## PuBr3, free-standing 2D crystal
hybrid DFT (HSE06) results
magnetic moment per atom: 1.25 μ_B/atom

## NiAgCo2 (P4/mmm)
PBEsol+SOC results
magnetic moment per atom: 0.99 μ_B/atom

## GaCoMn2 (P4/mmm)
r²SCAN+SOC results
magnetic moment per atom: 2.02 μ_B/atom
lab value: GaCoMn2 (F-43m): saturation moment per atom 0.505 μB (polycrystal, SQUID magnetometry at 5 K in 5 T)

## FeLuSr2O6 (Fm-3m), (001)-plane biaxial strain: -2%
TM results
remark: not the ground state
magnetic moment per atom: 0.30 μ_B/atom

## CrAsSiO (Pmmn), parallel magnetic moments
DFT-LDA results
magnetic moment per atom: 0.94 μ_B/atom

## Co3VSe6 (R-3)
DFT (PBEsol) results
magnetic moment per atom: 0.19 μ_B/atom

## Fe3Cr5 (Cmmm)
rVV10 results
magnetic moment per atom: 0.67 μ_B/atom

## Al3MnNi2Y3 (P-62m), (0001)-plane biaxial strain: -2.25%, cell clamped out of plane
MS-B86bl results
magnetic moment per atom: 0.36 μ_B/atom

## NaDySSe (R3m)
DFT (r2SCAN) results
magnetic moment per atom: 1.25 μ_B/atom

## Sc4VP5 (Immm)
DFT (PBEsol) results
magnetic moment per atom: 0.11 μ_B/atom

## VBaS3 (Pm-3m), under 6 GPa pressure
DFT-LDA results
remark: doubtful
magnetic moment per atom: 0.06 μ_B/atom

## Ce2AsCl2I (P4mm), +3% strain along the [001] axis, no transverse cell relaxation
optB86b-vdW results
magnetic moment per atom: 0.31 μ_B/atom

## Ga2ZnIr2Co2Fe (Fmm2)
DFT (r2SCAN) results
magnetic moment per atom: 0.68 μ_B/atom

## NiCa4Se5 (R-3m)
DFT (r2SCAN) results
magnetic moment per atom: 0.20 μ_B/atom

## MoMnBa2O6 (P4/mmm)
DFT (PBEsol) results
magnetic moment per atom: 0.30 μ_B/atom

## Cs2MnF2I4 (I4/mmm)
hybrid DFT (HSE06) results
magnetic moment per atom: 0.33 μ_B/atom